DFT results

[DFT-r2SCAN] BiTeF (P63mc): hole mass (harmonic mean over directions) = 0.414 m_e
[DFT-PBEsol] FePt4Co3 (P-4m2), under biaxial strain of +1.5% in the (001) plane: density of states within about 0.2 eV of the Fermi level = 1.145 states/eV per atom, spin polarisation near the Fermi level = -47.52 %, largest spin moment on one atom = 2.769 μB, energy relative to the unstrained cell = 5.797 meV/atom, mean in-plane stress, positive in tension = 4.413 GPa
[DFT (LDA)] defect chalcopyrite CdGa2Te4: hole mass (harmonic mean over directions) = 0.183 m_e
[DFT-PBEsol] HfZrCN (P2/m), uniaxial strain ε = -1.5% along [001]: lattice constant a = 5.634 Å, lattice constant b = 3.251 Å, lattice constant c = 5.535 Å, density = 10.27 g/cm³, mean distance to the nearest neighbour = 2.274 Å, shortest distance from N to its first shell of neighbours = 2.283 Å
[WC] CaZnAsI (Pmm2): formation energy = -0.76 eV per atom
[GFN1-xTB (tight binding)] In6P5As (Pm) (remark: without LO-TO splitting): highest zone-center phonon frequency = 341 cm⁻¹
[DFT-PBE] TaNbC2 (Imm2): density of states within about 0.2 eV of the Fermi level = 0.841 states/eV per atom, mean Fermi velocity = 3.110 10⁵ m/s
[PET-OMat-S (machine-learned potential)] Cd3SSeTe (Cc): bulk modulus = 44 GPa
[DFT-PBEsol] TiVO4, sheet, +1.6% biaxial strain in its plane: work function = 6.19 eV
[PET-OMat-S (machine-learned potential)] Hg4Se3S (P-43m), on the lattice of Cd4Se3S: lowest optical phonon at the zone centre (negative if imaginary) = 18.15 cm⁻¹
[PET-OMat-S (machine-learned potential)] MoB2 (P63/mmc), under biaxial strain of +1.5% in the (11-20) plane: energy relative to the unstrained cell = 8.636 meV/atom, mean in-plane stress, positive in tension = 9.438 GPa
[PBE+D3(BJ)] Mo3ReS6Se2 (P3m1): formation energy = -0.77 eV per atom
[PET-OMat-S (machine-learned potential)] YSb (Fm-3m), in the YAs lattice: bulk modulus = 120 GPa [expt.: unstrained YSb (NaCl type, Fm-3m): bulk modulus 66 GPa]
[DFT-r2SCAN] GaAl2As3 (P3m1), under biaxial strain of +1.2% in the (0001) plane (remark: without LO-TO splitting): highest zone-center phonon frequency = 374 cm⁻¹
[MACE-MPA-0 (machine-learned potential)] TiPt2CoSi4 (Pm): bulk modulus = 164 GPa
[DFT (LDA)] WSeTe (P-6m2): volume = 21.9 Å³ per atom
[DFT-r2SCAN] ferberite (FeWO4) (P2/c), FM: net magnetic moment = 0.67 μB per atom
[DFT-PBEsol] Sr2ZrTiO6 (Amm2), under 6 GPa pressure: longest distance from Sr to its first shell of neighbours = 3.077 Å, change in volume = -3.771 %
[DFT-r2SCAN] C14 ZrOs2, under 1.5 GPa pressure: volume = 16.7 Å³ per atom [expt.: ZrOs2 (P63/mmc) at ambient pressure: volume 16.57 Å³/atom (diffraction)]
[DFT-PBE] CdMnSe2 (I-42d): volume = 27.1 Å³ per atom
[DFT-PBEsol] InGaN2 (P3m1): shear modulus (Hill average) = 71.25 GPa, Young's modulus (Hill average) = 185.1 GPa, elastic constant C11 = 248.0 GPa, elastic constant C12 = 105.7 GPa, elastic constant C13 = 91.76 GPa
[DFT-PBEsol] GeSb2Se2Te2 (R3m): volume = 26.4 Å³ per atom
[DFT-PBEsol] CrMoN2 (R-3m), in the CrNbN2 lattice: net magnetic moment = 0.56 μB per atom
[SevenNet-l3i5 (machine-learned potential)] HfTa3C2N2 (P3m1), uniaxial strain ε = -1.6% along [0001]: volume = 11.6 Å³ per atom
[SevenNet-0 (machine-learned potential)] TaSiC2 (P3m1): shear modulus (Hill average) = 71.40 GPa, Young's modulus (Hill average) = 192.3 GPa, elastic constant C11 = 319.4 GPa, elastic constant C12 = 150.4 GPa, elastic constant C13 = 152.5 GPa, elastic constant C33 = 332.1 GPa
[DFT-PBEsol] InAg3O2 (Cmme): density = 7.245 g/cm³, mean distance to the nearest neighbour = 2.090 Å, lattice constant a = 6.138 Å, lattice constant b = 7.997 Å, lattice constant c = 8.786 Å, mean distance from the Ag site to its 2 nearest neighbours = 2.062 Å
[r2SCAN+rVV10] RuCo3Ni (R3m), in the FeCo3Ni lattice: net magnetic moment = 1.25 μB per atom
[PET-OMat-S (machine-learned potential)] Pt2Cu3Al5 (P4/mmm), -0.75% biaxial strain in the (001) plane: energy relative to the unstrained cell = 0.549 meV/atom, mean in-plane stress, positive in tension = -0.811 GPa
[DFT-PBE] Ba3ZrSn2O9 (P4/mmm): computed band gap = 1.36 eV
[DFT-PBEsol] Pb2Bi2Te5 (Cm): mean distance from the Pb site to its 6 nearest neighbours = 3.199 Å
[PET-OMat-S (machine-learned potential)] Sn2S3Se (Ima2), under biaxial strain of -0.5% in the (001) plane: energy relative to the unstrained cell = 0.335 meV/atom, mean in-plane stress, positive in tension = -0.421 GPa
[DFT-r2SCAN] Ni6Sn2BiSb (Pmm2): density = 9.697 g/cm³, mean distance to the nearest neighbour = 2.493 Å, lattice constant a = 4.188 Å, lattice constant b = 5.165 Å, lattice constant c = 7.286 Å, mean distance from the Sn site to its 8 nearest neighbours = 2.698 Å